Computed values

Q: What does GGA-PBEsol give for Co2Al5 (P6_3/mmc, No. 194) (-1.5% (0001) biaxial strain)?
A: The mean atomic volume is 13.2 A^3/atom.
In experiments on unstrained Co2Al5 (P63/mmc), the volume is 13.67 Å³/atom (diffraction).

Task: estimate the GGA-PBEsol result for ThHf2O6 (P-31m).
Answer: average ε_∞ 4.566, directionally averaged long-wavelength refractive index 2.137 and refractive index difference n_e − n_o -0.120

Task: estimate the GGA-PBE result for KYF4 (potassium yttrium tetrafluoride) (R-3m, No. 166).
Answer: E_form -3.71 eV per atom

Task: estimate the DFT-LDA result for LaNi2Ge2 (I4/mmm, No. 139) (under 8 GPa).
Answer: length of lattice vector a 4.058 Å, c lattice constant 9.461 Å, D_calc 8.558 g/cm3, ⟨d_NN⟩ 2.473 Å and mean Ni-site bond distance (CN = 4) 2.312 Å
Experiment gives LaNi2Ge2 (ThCr2Si2-type body-centred tetragonal, I4/mmm) at ambient pressure a = 4.186, c = 9.904 Å (300 K, powder XRD).

Task: estimate the GGA-PBEsol result for beta-tin (remark: without LO-TO splitting).
Answer: top zone-centre optical mode 131 cm⁻¹
Measurements on it find a highest zone-centre phonon of 125.1 cm⁻¹ (beta-Sn, body-centred tetragonal, 300 K, Raman scattering).

Task: estimate the EAM (force field) result for Ag8Cu7Al (P3m1, No. 156).
Answer: single-crystal elastic constant C44 28.01 GPa, Hill-averaged Poisson ratio 0.368, aggregate compressional wave velocity V_P 4.096 km s⁻¹, aggregate shear-wave velocity V_S 1.874 km s⁻¹ and Debye temperature derived from elastic moduli 254.2 K

Q: What does optB88-vdW give for ScAlO3 (scandium aluminate) (R32, No. 155) ([0001] axis strained uniaxially by +1.2%) (remark: doubtful)?
A: The hole effective mass m_h* harmonically averaged over directions is 1.808 m₀.

Q: What does mBJ give for β-tin monosulfide ([001] axis strained uniaxially by +1.2%)?
A: The calculated E_g (direct) is 1.112 eV.
As measured, unstrained SnS (alpha-SnS, orthorhombic Pnma) has a smallest direct gap of 1.3 eV (single crystal, 300 K, spectroscopic ellipsometry).

Task: estimate the LAK result for Mo2SSe2Te (P2_1/m, No. 11) (+2.4% biaxial strain in (001), no Poisson relaxation).
Answer: hole effective mass m_h* harmonically averaged over directions 0.955 m₀

Q: What does CHGNet 0.3.0 (machine-learned potential) give for La2RuAlO6 (P4/mmm, No. 123)?
A: The Hill-averaged shear modulus G_H is 39.46 GPa, the aggregate Young's modulus Y (VRH) is 110.7 GPa, the single-crystal elastic constant C11 is 256.8 GPa, the single-crystal elastic constant C12 is 175.4 GPa, the single-crystal elastic constant C13 is 145.0 GPa and the single-crystal elastic constant C33 is 264.2 GPa.

Q: What does GGA-PBEsol give for Ba2LaAg5S6 (C2/m, No. 12) (-2.4% (001) biaxial strain)?
A: The length of lattice vector a is 13.45 Å, the b-axis lattice constant is 4.123 Å, the c lattice constant is 11.25 Å, the D_calc is 6.112 g/cm3, the ⟨d_NN⟩ is 2.595 Å and the minimum distance from Ag to its nearest neighbors is 2.362 Å.
Experimentally, Ba2LaAg5S6 (C2/m) has a = 13.909, b = 4.229, c = 11.213 Å (single crystal, 115 K, single-crystal X-ray diffraction, on the paper's own axes).

Q: What does HSE06+D3(BJ)+SOC give for MoSi2-type OsAl2 (+1.6% biaxial strain in (001), no Poisson relaxation)?
A: The calculated E_g (direct) is 1.826 eV.

Task: estimate the GGA-PBE result for GaInPSb (Pmm2, No. 25) (+2% (001) biaxial strain).
Answer: longest Ga bond length in the first coordination shell 2.676 Å and ε_zz (z normal to the (001) plane) -1.858 %

Q: What does GGA-PBE give for NbW2 (Fmmm, No. 69) (+2.4% (001) biaxial strain)?
A: The longest Nb bond length in the first coordination shell is 2.851 Å and the ε_zz (z normal to the (001) plane) is -2.252 %.

Q: What does MACE-MPA-0 (machine-learned potential) give for YSc5N6 (P-3m1, No. 164)?
A: The incompressibility is 183 GPa.

Task: estimate the PW91 result for rutile SnO2 (P42/mnm).
Answer: mean atomic volume 13.0 A^3/atom
In experiments on SnO2 (P42/mnm), the volume is 11.97 Å³/atom (diffraction).